First-principles data

## rock-salt GeS
GGA-PBE results
crystal density: 4.361 g/cm3
mean NN distance: 2.711 Å
a: 5.423 Å
average distance from the S site to its 6 nearest neighbors: 2.711 Å
observed: GeS (amorphous): density 3.31 g/cm³ (freshly precipitated powder)

## orthorhombic Na₂NbO₆Ta in Pmm2
GGA-PBE results
crystal density: 5.447 g/cm3
mean NN distance: 2.067 Å
a: 3.960 Å
b-axis lattice constant: 7.919 Å
cell length c: 4.043 Å
average distance from the Na site to its 12 nearest neighbors: 2.830 Å

## fcc W
GGA-PBEsol results
crystal density: 19.12 g/cm3
mean NN distance: 2.826 Å
a: 3.997 Å
average distance from the W site to its 12 nearest neighbors: 2.826 Å
observed: W (Im-3m): density 19.25 g/cm³ (near STP); W (cubic close packed, Fm-3m): a = 4.17 Å (film, evaporated on to cold surface)

## delta′-NNb
LDA results
crystal density: 8.482 g/cm3
mean NN distance: 2.208 Å
a: 2.891 Å
cell length c: 5.783 Å
shortest Nb–X distance (X any atom): 2.208 Å
observed: a = 2.968, c = 5.535 Å (δ (NNb II), hexagonal, X-ray powder diffraction); NNb (fcc, Fm-3m): density 8.4 g/cm³ (298 K)

## tetragonal CdLuV in I4mm
GGA-PBEsol results
remark: not the ground state
crystal density: 9.099 g/cm3
mean NN distance: 2.938 Å
a: 3.562 Å
cell length c: 9.735 Å
average distance from the Lu site to its 12 nearest neighbors: 3.149 Å

## pyrophanite (TiMnO3) in R-3
GGA-PBE results
remark: not the ground state
crystal density: 4.558 g/cm3
mean NN distance: 1.938 Å
a: 5.165 Å
cell length c: 14.27 Å
average distance from the Mn site to its 6 nearest neighbors: 2.182 Å
observed: density 4.55 g/cm³ (hexagonal, 298 K), a = 5.139, c = 14.286 Å (diffraction)

## RuPt2NiSi2 in R-3m, at 10 GPa
LDA results
crystal density: 13.31 g/cm3
mean NN distance: 2.437 Å
shortest center-to-vertex distance in the Ni coordination polyhedron: 2.328 Å
d_max from Ni to its first coordination shell: 2.328 Å
relative volume change: -11.82 %

## monoclinic S₂SiSnTe₂ in Pm
PBE+D3(BJ) results
crystal density: 5.332 g/cm3
mean NN distance: 2.516 Å
a: 6.242 Å
b-axis lattice constant: 3.549 Å
cell length c: 6.558 Å
lattice angle β of the conventional cell: 92.32 °

## AuZn in P63/mmc
GGA-PBE results
crystal density: 11.36 g/cm3
mean NN distance: 2.696 Å
a: 4.027 Å
cell length c: 5.463 Å
average distance from the Zn site to its 6 nearest neighbors: 2.696 Å

## orthorhombic Ag₂AlInSe₄ in Fmm2
GGA-PBEsol results
crystal density: 5.455 g/cm3
mean NN distance: 2.487 Å

## hexagonal PdSe₂ in P6₃/mmc
rev-vdW-DF2 results
crystal density: 7.103 g/cm3
mean NN distance: 2.566 Å
a: 3.599 Å
cell length c: 11.02 Å
shortest Pd–X distance (X any atom): 2.566 Å
observed: PdSe2 (distorted pyrite-type orthorhombic, Pbca): density 6.77 g/cm³

## Co2RuSi6 in P-3m1
GGA-PBEsol results
crystal density: 5.370 g/cm3
mean NN distance: 2.294 Å
a: 3.782 Å
cell length c: 9.673 Å
average distance from the Ru site to its 8 nearest neighbors: 2.452 Å

## cubic Fe₇Ni in Im3̄m, +1.5% [110] uniaxial strain
GGA-PBE results
crystal density: 8.018 g/cm3
mean NN distance: 2.461 Å
shortest center-to-vertex distance in the Fe coordination polyhedron: 2.461 Å
d_max from Fe to its first coordination shell: 2.485 Å
average transverse strain: -0.378 %

## rock-salt ClLi, -2% [111] uniaxial strain
r²SCAN results
crystal density: 2.126 g/cm3
average transverse strain: 0.432 %
observed: unstrained ClLi (Fm-3m): density 2.1 g/cm³ (298 K)

## monoclinic NOSb in P2₁/c
GGA-PBEsol results
crystal density: 7.071 g/cm3
mean NN distance: 2.028 Å
a: 5.190 Å
b-axis lattice constant: 4.742 Å
cell length c: 5.793 Å
lattice angle β of the conventional cell: 90.48 °

## cubic AlMnNiTa in F4̄3m
GGA-PBE results
crystal density: 9.969 g/cm3
mean NN distance: 2.591 Å
a: 5.984 Å
average distance from the Ni site to its 8 nearest neighbors: 2.591 Å

## orthorhombic HfNbO₄ in Pmn2₁
GGA-PBEsol results
crystal density: 4.685 g/cm3
mean NN distance: 1.948 Å
a: 3.970 Å
b-axis lattice constant: 6.323 Å
cell length c: 9.472 Å
average distance from the Nb site to its 5 nearest neighbors: 1.981 Å

## Pt4GeSi in P-6m2
GGA-PBE results
crystal density: 15.65 g/cm3
mean NN distance: 2.549 Å
a: 4.161 Å
cell length c: 6.236 Å
mean first-shell distance at the Pt site: 2.849 Å

## Rb4Cl3Br in Pmmm
LDA results
crystal density: 3.877 g/cm3
mean NN distance: 3.286 Å
a: 3.840 Å
b-axis lattice constant: 5.437 Å
cell length c: 10.84 Å
mean first-shell distance at the Rb site: 3.465 Å

## cubic BaHfMnO₆W in F4̄3m
GGA-PBEsol results
crystal density: 8.719 g/cm3
mean NN distance: 2.122 Å
a: 7.914 Å
average distance from the Hf site to its 12 nearest neighbors: 2.798 Å

## tetragonal Ge₂N₄SiZr in I4̄
r²SCAN results
crystal density: 4.667 g/cm3
mean NN distance: 1.943 Å
a: 5.046 Å
cell length c: 8.961 Å
average distance from the Zr site to its 4 nearest neighbors: 2.069 Å

## trigonal CGePbSn in P3m1
r²SCAN results
crystal density: 7.457 g/cm3
mean NN distance: 2.353 Å
a: 3.467 Å
cell length c: 8.781 Å
mean first-shell distance at the Pb site: 2.361 Å

## hexagonal BC₂Ni₆ in P6̄2m
GGA-PBEsol results
crystal density: 8.388 g/cm3
mean NN distance: 1.988 Å
a: 5.233 Å
cell length c: 3.230 Å
average distance from the C site to its 9 nearest neighbors: 2.160 Å

## cubic Ge₂In₂O₇ in Fd3̄m, +2.4% isotropic strain within the (001) plane
r²SCAN results
crystal density: 6.744 g/cm3
mean NN distance: 1.967 Å
shortest center-to-vertex distance in the In coordination polyhedron: 2.136 Å
d_max from In to its first coordination shell: 2.136 Å
perpendicular strain ε⊥ along the (001) normal: -1.450 %